Computed values

| Formula | Space group | System | Method | Remark | Result | expt. |
|---|---|---|---|---|---|---|
| LaMnSbO6 | P312 | - | MS0 | - | maximum spin magnetic moment on a single atom 2.727 μ_B | - |
| BTi | Pnma, No. 62 | - | HSE06 | - | N(E) within ~0.4 eV of EF 0.354 states/eV per atom | - |
| Mg2Sc6C | Fm-3m | - | mBEEF | - | atomic volume 22.1 Å^3/atom | - |
| Al5Ga | P-6m2, No. 187 | - | PBEsol | - | N(E) within ~0.2 eV of EF 0.374 states/eV per atom; unscreened plasma energy averaged over polarisation directions 11.85 eV; Drude ħω_p (ab-plane component) 11.42 eV; Drude plasma frequency for light polarized along c 12.68 eV; bulk resistivity × MFP, directional mean 5.242 10⁻¹⁶ Ω m²; bulk resistivity × MFP, basal plane 5.592 10⁻¹⁶ Ω m² | - |
| Sr2AlNbO6 | Fm-3m | +4.5% uniaxial strain along [111] | PBEsol | - | total (electronic + ionic) dielectric constant 35.9 | unstrained Sr2AlNbO6 (Fm-3m): static permittivity 18.7 (polycrystal, 90 K, capacitance bridge) |
| PdRuSi2 | Pmc21, No. 26 | - | r2SCAN | - | atomic volume 14.0 Å^3/atom | - |
| CdSe4Zn3 | Amm2, No. 38 | - | PBEsol+D3 | - | atomic volume 24.9 Å^3/atom | - |
| AuCaZn3 | I4mm, No. 107 | - | optB86b-vdW | doubtful: it includes the strain energy of another functional's geometry | formation energy per atom -0.39 eV/atom | - |